DFT results

1. Cd1 S2 Zn1 (No. 156): PET-OMat-S (machine-learned potential) mean atomic volume 23 Å^3/atom
2. TiPtSTe3, sheet, +0.75% biaxial strain in its plane: r²SCAN+rVV10 (remark: doubtful) WF 4.5 eV
3. Ag1 Co1 O2 (No. 166), uniaxial [0001] strain of -0.75%: DFT (PBEsol) lattice parameter a 2.849 angstrom, c 18.23 angstrom, mass per unit volume 7.729 g/cm^3, average nearest-neighbor distance ⟨d_NN⟩ 1.945 angstrom, min. Ag–1NN distance 2.100 angstrom, longest Ag bond length in the first coordination shell 2.100 angstrom [lab value: unstrained Ag1 Co1 O2 (3-layer polytype, R-3m): a = 2.873, c = 18.336 Å (powder)]
4. In4S3Te3 (P2/m): PBE+D3(BJ) mean bond length between the In site and its 6 nearest neighbours 2.863 angstrom
5. Hf2 N6 Ti1 Zr3 (No. 8): PET-MAD-S 1.6 (machine-learned potential) bulk elastic modulus 216 GPa
6. Hf1 Li8 O6 (No. 148), uniaxial [0001] strain of +3%: DFT (PBE) mean atomic volume 9 Å^3/atom
7. K3 O6 Sb1 V2 (No. 12): PBE+U lattice parameter a 5.649 angstrom, b-axis lattice constant 9.776 angstrom, c 6.353 angstrom, ∠(a, c) of the conventional cell 107.2 degrees
8. C8 Si7 Sn1 (No. 8), +1% equibiaxial strain in (001), other strain components zero: DFT (PBEsol) average nearest-neighbor distance ⟨d_NN⟩ 1.903 angstrom, min. Sn–1NN distance 2.096 angstrom, longest Sn bond length in the first coordination shell 2.143 angstrom
9. Ni1 Si4 Ti1 (No. 38), at 4 gigapascals: MS2 mean atomic volume 13 Å^3/atom
10. Be3 Bi1 P1 (No. 25): revPBE+D3(BJ) density of states N(E) averaged over approximately E_F ± 0.2 eV 0.164 states/eV per atom
11. Al1 La2 O6 Sc1 (No. 123): DFT (PBEsol) mean atomic volume 12 Å^3/atom
12. C15 TaCo2 (No. 227): LDA (VWN) magnetic moment 0.0 μ_B/atom
13. Nb1 S4 W1 (No. 8): GFN1-xTB (tight binding) density of states N(E) averaged over approximately E_F ± 0.2 eV 0.720 states/eV per atom
14. Al1 Ga2 N5 Sc2 (No. 160): DFT-LDA calculated E_g 0.6 eV
15. Al1 B5 N6 (No. 157): DFT (PBE) mean atomic volume 7 Å^3/atom
16. O12 Te1 W3 (No. 25): SevenNet-l3i5 (machine-learned potential) mean atomic volume 14 Å^3/atom
17. Ga2 N1 Sb1 (No. 160): SevenNet-0 (machine-learned potential) mean atomic volume 19 Å^3/atom
18. Br1 Ge2 P1, freestanding sheet, +1.2% uniaxial strain along the shortest lattice vector: DFT (PBE) CBM depth below vacuum 4.5 eV
19. Sb8 Se3 Te1 (No. 156), lattice fixed to that of Bi8Se3Te: r²SCAN+D3(BJ) (remark: doubtful) density of states N(E) averaged over approximately E_F ± 0.4 eV 0.447 states/eV per atom
20. Se2 Ti1, freestanding sheet: HSEsol (remark: doubtful: this k-mesh is coarse for a metal) WF 5.3 eV
21. 2H-Ge, -2% isotropic strain within the (0001) plane: GFN1-xTB (tight binding) (remark: without LO-TO splitting) ω_max(Γ) 249 1/cm [lab value: unstrained Ge (4-layer polytype, P63/mmc): highest zone-centre phonon 299 cm⁻¹ (powder, Raman)]
22. As3 Ga4 P1 (No. 6), at 1 gigapascals: r²SCAN+D3(BJ) calculated minimum direct band gap 1.199 eV [lab value: As3 Ga4 P1 (alloy, F-43m): band gap 1.72 eV (film, photoluminescence)]
23. Br1 Rb1 (No. 225), lattice fixed to that of KBr: DFT (PBE) reciprocal of the direction-averaged inverse hole effective mass 1.183 mₑ
24. Sb2 Sn1 Te4, freestanding sheet, biaxial in-plane strain ε = +0.8%: PET-OMat-S (machine-learned potential) (remark: without LO-TO splitting) ω_max(Γ) 156 1/cm
25. perovskite RbMnF3, +1% isotropic strain within the (001) plane: DFT (PBEsol) magnetic moment 0.0 μ_B/atom
26. cubic double perovskite Ba2ZnWO6, uniaxial [110] strain of +1.2%: DFT (PBEsol) (remark: doubtful) reciprocal of the direction-averaged inverse hole effective mass 0.780 mₑ
27. As1 In3 P2 (No. 44), uniaxial [100] strain of +4.5%: GFN1-xTB (tight binding) mean atomic volume 27 Å^3/atom
28. Ba2 Hf1 O6 Zr1 (No. 225), at 3 gigapascals: HSE06@PBE calculated minimum direct band gap 5.215 eV
29. SnCO4 (Cc): DFT (PBEsol) mean bond length between the Sn site and its 4 nearest neighbours 2.001 angstrom
30. beta-GaAlO3 (C2/m), +1.2% biaxial strain in the (010) plane: RPBE mean atomic volume 11 Å^3/atom
31. O4 Ti1 W1 (No. 65), uniaxial [100] strain of +2.4%: DFT-LDA mean atomic volume 11 Å^3/atom
32. Pb1 Se2 Zn1 (No. 160): DFT (PBE) calculated E_g 0.9 eV